Simulation summary

Task: estimate the BEEF-vdW result for molybdenum (Pm3̄n, No. 223).
Answer: cell volume per atom 16.1 Å^3/atom
As measured, Mo (Im-3m) has a volume of 15.58 Å³/atom (diffraction).

Q: What does AM05+U give for Cd₅S₂SeTe₂ (I4̄m2, No. 119)?
A: The cell volume per atom is 29.4 Å^3/atom.